monoclinic iridium platinum ruthenium silicide Ir₂PtRuSi₄ in Pm / rSCAN (remark: doubtful: it includes the strain energy of another functional's geometry) / formation energy from the elements: -0.7 eV atom⁻¹
monoclinic ordered Hf₀.₅Zr₀.₅S₂ in Pc / DFT-PBE / volume: 21 Å³ per atom
monoclinic ordered Sn₀.₂₅Si₀.₇₅O₂ in C2/m / DFT-r2SCAN / harmonic average of the effective mass of holes over crystal directions: 1.331 m_0
rhombohedral intermetallic TaCo₃ in R3̄m / DFT-r2SCAN / density of states within about 0.4 eV of the Fermi energy: 0.872 states/eV per atom
monoclinic selenium in C2/m, at a pressure of 4 GPa / DFT-PBE (remark: doubtful: the k-mesh, or the interpolation on it, may be too coarse) / density of states within about 0.2 eV of the Fermi energy: 0.162 states/eV per atom
monoclinic ordered Pb₃HgS₁.₅Se₂.₅ in Pm / DFT-r2SCAN / formation energy from the elements: -0.5 eV atom⁻¹
rhombohedral ScLaTiAlO₆ in R3 / DFT-r2SCAN / theoretical electronic band gap: 0.0 eV
tetragonal ordered Si₀.₂₅Ge₀.₇₅ in P4̄m2, biaxially strained by +3.6% in the (001) plane / SevenNet-l3i5 (machine-learned potential) / lowest ω_opt(Γ) (< 0 if imaginary): 103.0 cm⁻¹
trigonal scandium indium gallium nitride Sc₃InGa₂N₆ in P3m1, biaxially strained by -2.4% in the (0001) plane / DFT-PBEsol / volume: 10 Å³ per atom
rhombohedral AuGaSTe in R3m / PBE+D3(BJ) / cell length a: 4.192 Å / lattice parameter c: 20.07 Å / volumetric mass density: 6.953 g/cm3 / mean nearest-neighbor separation: 2.407 Å / d_min(Ga–first shell): 2.246 Å / maximum first-shell bond length around gallium: 2.246 Å
hexagonal Na₆CS in P6̄m2 / DFT-PBEsol / volume: 21 Å³ per atom
trigonal calcium magnesium arsenide CaMg₂As₂ in P3̄m1 / DFT-r2SCAN / VRH shear modulus G: 40.90 GPa / polycrystalline Young's modulus (Hill): 98.47 GPa / elastic modulus C11: 114.0 GPa / elastic modulus C12: 35.80 GPa / elastic modulus C13: 26.37 GPa
monoclinic scandium yttrium nitride Sc₅YN₆ in C2/m / DFT-r2SCAN / volume: 12 Å³ per atom
cubic ordered Ti₀.₅Hf₀.₅O₂ in F4̄3m, biaxially strained by +1% in the (001) plane / DFT (LDA) / E_strain: 0.948 meV per atom / direction-averaged in-plane stress σip (positive for tension): 0.580 GPa
orthorhombic intermetallic Cu₂NiSn in Amm2, biaxially strained by -1% in the (001) plane / DFT-PBEsol / volume: 13 Å³ per atom [measured: unstrained Cu2NiSn (Fm-3m): volume 13.26 Å³/atom (diffraction)]
tetragonal calcium titanium oxide in P4mm / DFT-PBEsol (remark: doubtful) / harmonic average of the effective mass of holes over crystal directions: 1.381 m_0
CsCl-type ScAl / DFT-PBE / volume: 19 Å³ per atom
GaS, sheet, +1% uniaxial strain in its plane, at right angles to a shortest lattice vector / HSE06@PBE / electron affinity (EA): 3.6 eV
rhombohedral lithium hexafluoroarsenate in R3̄ / PET-OMat-S (machine-learned potential) / volume: 13 Å³ per atom
triclinic strontium cobalt chromium oxide Sr₅Co₂Cr₃O₁₄ in P1 / PBE+U / volume: 13 Å³ per atom
LiZnSb in P63mc, +1.2% uniaxial strain along [010] / AM05+U / average electron effective mass: 0.31 m_0
KYHf2O6 in Amm2, at 15 GPa / DFT-PBE / theoretical minimum direct energy gap: 4.273 eV
β-digallium triselenide, biaxially strained by -0.75% in the (001) plane / PET-MAD-S 1.6 (machine-learned potential) / E_strain: 0.699 meV per atom / direction-averaged in-plane stress σip (positive for tension): -0.622 GPa
CdPbO2 in P4mm, at 4.5 GPa / WC / theoretical minimum direct energy gap: 1.409 eV
rhombohedral strontium yttrium ruthenate in R3̄ / MACE-MPA-0 (machine-learned potential) / lowest ω_opt(Γ) (< 0 if imaginary): 38.77 cm⁻¹
orthorhombic intermetallic CuNb in Cmcm / DFT-PBEsol (remark: doubtful) / average electron speed at the Fermi level: 3.387 10⁵ m/s
trigonal niobium zirconium nitride NbZrN₂ in P3m1, applied [0001]–[11̄00] shear of +1.5% / r2SCAN+rVV10 / density of states within about 0.2 eV of the Fermi energy: 0.655 states/eV per atom / average electron speed at the Fermi level: 3.046 10⁵ m/s
trigonal aluminum lutetium oxide AlLuO₃ in P3m1 / DFT-PBEsol / volume: 11 Å³ per atom
trigonal gold aluminum telluride AuAlTe₂ in P3m1 / SevenNet-0 (machine-learned potential) / VRH shear modulus G: 8.88 GPa / polycrystalline Young's modulus (Hill): 24.97 GPa / elastic modulus C11: 53.36 GPa / elastic modulus C12: 38.05 GPa / elastic modulus C13: 37.05 GPa / elastic modulus C33: 71.80 GPa
orthorhombic titanium ruthenium iridium oxide TiRu₂IrO₈ in Pmmm / SCAN (remark: doubtful) / total magnetic moment per atom: 0.1 Bohr magnetons per atom
NiFe in C2/m, +1.5% biaxial strain in the (001) plane / DFT (LDA) / density of states within about 0.2 eV of the Fermi energy: 0.848 states/eV per atom / average electron speed at the Fermi level: 3.097 10⁵ m/s / spin polarisation of the electronic states near the Fermi level: -62.55 % / highest spin magnetic moment among all atomic sites: 2.710 μ_B [measured: unstrained Fe0.5Ni0.5 (alloy, Fm-3m): ordered moment 2.6 μB (for Fe, neutron diffraction and magnetometry)]
xenotime-type scandium orthophosphate, uniaxial strain ε = +1.5% along [110] / DFT-PBEsol (remark: without LO-TO splitting) / maximum zone-center phonon frequency (no LO-TO splitting): 1052 cm⁻¹